GW (G0W0 from PBEsol) gives Sc2InN3 (P-3m1) a calculated bandgap energy of 2.1 eV.

RPBE+D3 gives rock-salt silver chloride (+3.38% shear strain between [110] and [001]) a calculated bandgap energy of 1.1 eV. When unstrained AgCl (Fm-3m) is measured, the band gap is 3.2 eV (298 K).

HSE06@PBE gives ZrSi5N8 (I-4) (on the lattice of GeSi5N8) a calculated bandgap energy of 4.9 eV.

HSE06@PBE gives Al4PAsSb2 (Cm) (+1% biaxial strain in the (100) plane) a calculated bandgap energy of 1.0 eV.

PBE+U predicts that Be3CdO4 (Amm2) has a calculated bandgap energy of 2.3 eV.

HSE06 predicts that Sr2PH (P3m1) has a calculated bandgap energy of 2.3 eV.

GFN1-xTB (tight binding) gives GaB5N4As2 (P3m1) (at 8 GPa) a calculated bandgap energy of 0.0 eV.

HSE06 predicts that chromium tantalate (CrTaO4) (Cmmm) (-2% biaxial strain in the (001) plane) (remark: doubtful: the step to a band edge, which was taken from another method's bands, may not hold here) has a calculated bandgap energy of 2.3 eV. Measurements on unstrained CrTaO4 (alloy, P42/mnm) find a band gap of 2.82 eV (UV-vis diffuse reflectance).